Calculated properties

compound  space group  case  expt.  functional  result
wolframite indium tantalate  P2/c, #13  -  volume = 11.98 Å³/atom (diffraction)  DFT-LDA  volume 11.7 Å³/atom
tetragonal AlGaN2  P4/mmm, #123  +0.75% uniaxial strain along [110]  -  DFT (PBEsol)  volume 8.9 Å³/atom
calcium oxide  -  at 20 GPa  CaO (Fm-3m) at ambient pressure: band gap = 6.9 eV (direct, optical)  GW (G0W0@PBE)  computed band gap 5.82 eV
Pt2TeS  Fmmm  -  -  PET-OMAD-S (machine-learned potential)  elastic Debye temperature 163.8 K